Computed values

When the (11-1) surface of Tm2Ru2Sn [C2/c] is calculated with RPBE, the RPBE adsorption energy of H is -0.63 eV, the RPBE E_ad(NH2) is -0.72 eV and the H adsorption energy minus NH2 adsorption energy (RPBE) is 0.09 eV.
When TbLu3Br6 [P2/m] is calculated with r2SCAN+rVV10, the elongation of the crystal's equilibrium form is 3.59, the particle flatness (Wulff model) is 1.46, the surface area fraction of the dominant form on the equilibrium crystal shape is 43 %, the area-averaged γ of the equilibrium crystal shape (ECS) is 0.22 J m⁻², the E_f of a 5 nm nanoparticle is -1.600 eV per atom and the ECS sphericity is 0.71.
When ThSn2S4 [I4/mmm] is calculated with HSE06+D3, the theoretical bandgap energy is 0.42 eV.
We ran r2SCAN meta-GGA on the palladium boride Pd3B [Cmcm] and found that its volume per atom is 13.5 A^3/atom. As measured, Pd3B (Pnma) has a volume of 12.49 Å³/atom (diffraction).
We ran r2SCAN+rVV10 on the (001) surface of CeNi3 [Pmma] (no spin) and found that its γ_surf is 1.70 J m⁻².
We ran HSE06 hybrid DFT on the cesium cerium oxide Cs2CeO3 [Cmc2_1] and found that its theoretical bandgap energy is 4.00 eV.
We ran r2SCAN+rVV10 on a (001) slab of niobium tungsten oxide Nb2WO8 [P2_1/m] and found that its IP is 8.61 eV.
When the cesium aluminum titanium fluoride CsAl2Ti2F15 [C2] is calculated with r2SCAN meta-GGA, the magnetic moment per atom is 0.00 μ_B/atom.
We ran r2SCAN+rVV10 on the magnesium bromide MgBr2 [P4_2/nmc] and found that its E_f is -1.61 eV per atom. Experimentally, MgBr2 (hexagonal, P-3m1) has a formation enthalpy of -524.3 kJ/mol (298 K).
When La3BiN [Cmcm] is calculated with r2SCAN+rVV10, the G is 27 GPa and the Young's modulus E is 70 GPa.
When calcite-type AlBO3 [R-3c] is calculated with HSEsol, the theoretical bandgap energy is 7.90 eV.
When Ba2PdPt [P21/m] is calculated with r2SCAN meta-GGA, the magnetic moment per atom is 0.00 μ_B/atom.
When Cd1 O12 Pd2 Sm4 Zn1 [P-1] is calculated with the study of doping limits (r2SCAN, against HSE06's band edges), the Fermi-level limit for hole doping, measured upward from the top of the valence band is 1.44 eV, the n-type dopability limit below the conduction-band minimum (CBM) is 0.69 eV and the lower of the two doping limits, each measured into the gap from its band edge is 0.69 eV.
We ran r2SCAN meta-GGA on La22 O1 Te46 Th1 Y1 [P1] and found that its magnetic moment per atom is 0.00 μ_B/atom.
When the hafnium silicide Hf2Si3 [Pmma] is calculated with r2SCAN meta-GGA, the E_f is -0.47 eV per atom.
We ran RPBE on intermetallic Ni2Sn [P6_3/mmc] and found that its RPBE adsorption energy of O is 0.70 eV and its RPBE E_ad(CO) is -1.47 eV.
When SiN [P63/mmc] is calculated with r2SCAN meta-GGA, the G is 59 GPa and the Young's modulus E is 142 GPa.
We ran r2SCAN meta-GGA on a (021) slab of yttrium tin germanide YSn2Ge [Cmcm] and found that its γ_surf is 0.71 J m⁻².
We ran RPBE on a (10-11) slab of Br1 Mo3 S3 [R-3] (remark: on (10−11), O next to Mo, H to S) and found that its activation barrier E_a for dissociating gaseous H2O on the surface, calculated with the RPBE functional is 0.53 eV, its DFT-RPBE H2O dissociation barrier relative to the adsorbed molecule is 1.04 eV, its RPBE transition-state energy for H2O dissociation is 0.53 eV and its RPBE energy of H2O fragments coadsorbed on neighboring sites is 0.43 eV.
We ran r2SCAN+rVV10 on a (100) slab of Ag8 Hf1 K8 Mg8 O32 Sn7 [P1] (remark: may be polar) and found that its γ_surf is 0.95 J m⁻².
We ran the study of adsorption in HSE06+D4 (starting from r2SCAN's structures) on a (001) slab of silver copper tantalum telluride AgCu2TaTe4 [P-42m] (slab: large) and found that its ΔE_ads(CO) at the HSE06-D4 level is -0.80 eV.
We ran r2SCAN meta-GGA on Th8GeSi7 [Cm] and found that its G is 34 GPa and its Young's modulus E is 91 GPa.
We ran an estimate of Ce³⁺'s light (PBEsol ΔSCF and a learned potential's force constants, scaled to measurement) on Al5 La5 N1 O23 Sc4 Si1 Y1 [C2] (site: La1) and found that its predicted energy of the 5d–4f luminescence of Ce³⁺ is 1.71 eV.
When cubic perovskite RbMgF3 is calculated with HSE06 hybrid DFT, the theoretical bandgap energy is 9.60 eV.
When the calcium lead fluoride Ca2PbF6 [P-6] is calculated with r2SCAN+rVV10, the magnetic moment per atom is 0.00 μ_B/atom.
We ran r2SCAN+rVV10 on Cd1 Ga1 Sb1 Te1 [R3m] and found that its E_f is -0.32 eV per atom.
When Bi2OS2 [P4/nmm] is calculated with the study of doping limits (r2SCAN+rVV10, against HSE06's band edges), the Fermi-level limit for hole doping, measured upward from the top of the valence band is 0.48 eV and the n-type dopability limit below the conduction-band minimum (CBM) is -0.03 eV.
When Ba4 N1 O13 Ti6 [I4/mmm] is calculated with r2SCAN meta-GGA, the G is 88 GPa and the Young's modulus E is 222 GPa.
When a (101) slab of aluminum tungsten oxide AlWO4 [P-42_1m] is calculated with r2SCAN+U, the γ_surf is 1.42 J m⁻².
When Ag2 Ge1 Mg1 Te4 [I-42m] is calculated with r2SCAN+rVV10, the ρ is 5.43 g/cc, the formation energy with respect to competing phases is 37 meV per atom and the cohesive energy is 3.06 eV per atom.
When intermetallic Sc3Al [Pm-3m] is calculated with r2SCAN meta-GGA, the G is 45 GPa and the Young's modulus E is 110 GPa.
When Ba3 Mg4 Na8 O32 P8 Sr1 [P-1] is calculated with HSE06 hybrid DFT, the theoretical bandgap energy is 7.08 eV.